Calculated properties

DFT-r2SCAN run on Au₃Cu [Pm3̄m], +2% (110) biaxial strain finished: ρ = 16.56 g/cm3, average nearest-neighbor distance = 2.773 Å, shortest bond length from Au to its first coordination sphere = 2.773 Å, largest Au–ligand distance in the first coordination shell = 2.893 Å, relative change in the (110) interplanar spacing = -2.241 %
DFT-r2SCAN run on Mg₄TaVAs₆ [Cm] finished: ρ = 4.191 g/cm3, average nearest-neighbor distance = 2.455 Å, a-axis lattice constant = 7.321 Å, b = 12.44 Å, c-axis lattice parameter = 6.773 Å, β (conventional cell) = 90.11 deg
DFT-r2SCAN run on Ca2CdWO6 [R3] finished: ρ = 5.979 g/cm3, average nearest-neighbor distance = 2.029 Å, a-axis lattice constant = 5.637 Å, c-axis lattice parameter = 14.30 Å, average of the 6 shortest interatomic distances from the W site = 1.929 Å
DFT-HSE06 run on Rb₃K₂AgBi₂ [R3̄m] finished: ρ = 4.244 g/cm3, average nearest-neighbor distance = 3.381 Å, a-axis lattice constant = 6.226 Å, c-axis lattice parameter = 30.08 Å, average distance from Bi to the nearest atom = 2.774 Å
DFT-r2SCAN run on Al₂In₂SnO₈ [C2/m] finished: ρ = 5.344 g/cm3, average nearest-neighbor distance = 1.879 Å, b = 3.181 Å, c-axis lattice parameter = 9.769 Å, β (conventional cell) = 123.4 deg, average distance between In and its 4 nearest neighbours = 2.136 Å
DFT-r2SCAN run on ZrTaSi₂O₇ [C2] finished: ρ = 5.604 g/cm3, average nearest-neighbor distance = 1.714 Å
DFT-r2SCAN run on PdMnO₂ [R3̄m] finished: ρ = 6.953 g/cm3, average nearest-neighbor distance = 1.994 Å, a-axis lattice constant = 2.971 Å, c-axis lattice parameter = 18.12 Å, average of the 6 shortest interatomic distances from the Mn site = 1.986 Å
DFT-r2SCAN run on 4H-Ge [P63/mmc], started as P63/mmc finished: ρ = 5.289 g/cm3, average nearest-neighbor distance = 2.452 Å, a-axis lattice constant = 4.004 Å, c-axis lattice parameter = 13.14 Å, minimum distance from Ge to any other atom = 2.450 Å; vs expt.: a = 3.99, c = 13.107 Å (4-layer polytype, powder X-ray diffraction refinement); Ge (Fd-3m): density = 5.33 g/cm³ (300 K, intrinsic)
DFT-HSE06 run on ordered Na₀.₅Li₀.₅AlTe₂ [I4̄] finished: ρ = 3.820 g/cm3, average nearest-neighbor distance = 2.700 Å, a-axis lattice constant = 6.728 Å, c-axis lattice parameter = 11.41 Å, average of the 4 shortest interatomic distances from the Al site = 2.623 Å
DFT-HSE06 run on SrSnS₂ [R3̄m] finished: ρ = 4.248 g/cm3, average nearest-neighbor distance = 2.971 Å, a-axis lattice constant = 4.208 Å, c-axis lattice parameter = 20.68 Å, average of the 6 shortest interatomic distances from the Sn site = 2.964 Å
DFT-r2SCAN run on TiNi2Sn [Fm-3m] finished: ρ = 8.448 g/cm3, average nearest-neighbor distance = 2.627 Å, a-axis lattice constant = 6.067 Å, average of the 8 shortest interatomic distances from the Ti site = 2.627 Å; vs expt.: density = 8.35 g/cm³ (AlCu2Mn type, powder, X-ray density), a = 6.09 Å
DFT-r2SCAN run on Ag₂HgGeS₄ [I4̄2m] finished: ρ = 5.533 g/cm3, average nearest-neighbor distance = 2.357 Å, a-axis lattice constant = 5.629 Å, c-axis lattice parameter = 11.69 Å, average of the 4 shortest interatomic distances from the S site = 2.476 Å; vs expt.: Ag2HgGeS4 (orthorhombic): density = 5.629 g/cm³ (X-ray density)